With r2SCAN, we obtain for orthorhombic W2IrNi in No. 25 a DOS within ~0.2 eV of EF of 0.622 states/eV per atom, a mean Fermi velocity ⟨vF⟩ of 4.396 10⁵ m/s, a Drude ħω_p (rms average over x, y and z) of 5.283 eV and a ρ0λ averaged over transport directions of 9.213 10⁻¹⁶ Ω m². Calculations on hexagonal YCuAl in No. 189 with LDA yield a computed energy gap of 0.00 eV. With r2SCAN, we obtain for CrVO4-type TlPO4 a mass density of 6.319 g/cm^3, an average nearest-neighbor distance of 1.637 Å, an a-axis lattice constant of 5.441 Å, a unit-cell parameter b of 8.089 Å, a unit-cell edge length c of 7.149 Å and a Tl-site bond length averaged over the 6 nearest neighbours of 2.259 Å. Measurements on TlPO4 (Cmcm) find a = 5.395, b = 8.01, c = 7.071 Å (diffraction, on the paper's own axes). With MACE-MPA-0 (machine-learned potential), we obtain for hexagonal Ti4AuAsO2 in No. 187 (remark: doubtful: it relaxed to a cell whose proportions differ from the given one's by over 8%) a frequency of the lowest Γ-point optical mode (negative values denote imaginary frequencies) of 56.33 1/cm. With PBEsol, we obtain for tetragonal Ti2CuPd5 in No. 139 (remark: without LO-TO splitting) a maximum zone-center phonon frequency (no LO-TO splitting) of 251 1/cm. With PBEsol, we obtain for rhombohedral BaSnTe2 in No. 166 (remark: without LO-TO splitting) a maximum zone-center phonon frequency (no LO-TO splitting) of 117 1/cm. Calculations on monoclinic MgCd3SeTe3 in No. 8 with r2SCAN yield an a-axis lattice constant of 16.81 Å, a unit-cell parameter b of 4.554 Å, a unit-cell edge length c of 7.852 Å, a mass density of 5.146 g/cm^3, an average nearest-neighbor distance of 2.731 Å and a cell angle beta (conventional cell) of 117.8 °. With PBEsol, we obtain for tetragonal AgIn3As2S2 in No. 115 an E_f of -0.30 eV/atom. With r2SCAN, we obtain for La2Cr2O3S2 in I4/mmm (remark: not the ground state; without LO-TO splitting) a maximum zone-center phonon frequency (no LO-TO splitting) of 472 1/cm. Calculations on rhombohedral RbBa2O6At in No. 148 with HISS+SOC (remark: without LO-TO splitting) yield a maximum zone-center phonon frequency (no LO-TO splitting) of 690 1/cm. With r2SCAN, we obtain for cubic FeTaF6 in No. 225 an E_f of -2.89 eV/atom. With LDA, we obtain for orthorhombic RbCN in No. 59 a frequency of the lowest Γ-point optical mode (negative values denote imaginary frequencies) of 34.56 1/cm, a one-third of the trace of the high-frequency dielectric tensor of 2.220 and an orientationally averaged refractive index in the long-wavelength limit of 1.490.